First-principles data

compound	space group	method	volume [Å³ per atom]	experiment
rock-salt CrN	Fm-3m	r2SCANh	9	volume 8.92 Å³/atom (diffraction)